Calculated properties

According to HSE06, corrected for spin-orbit coupling, clathrate-I Ba₄Au₃Ge₂₀ has an E_form of -0.34 eV per atom.
Measurements on Mg3Sb2 (P-3m1) find a = 4.57, c = 7.22 Å. According to RPBE, alpha-trimagnesium diantimonide has a unit-cell parameter a of 4.642 angstrom and a c-axis lattice parameter of 7.336 angstrom.
In the lab, PbCrO4 (P21/c) shows a bulk modulus of 57 GPa (powder, 295 K, X-ray diffraction in a diamond cell). According to r2SCAN+D3, PbCrO4 (space group P21/c) (remark: D3 may have made this false) has an incompressibility of 53 GPa.
In experiments on RbCoF3 (Pm-3m), a = 4.141 Å. At the HSEsol level, perovskite rubidium cobalt trifluoride shows a unit-cell parameter a of 4.080 angstrom.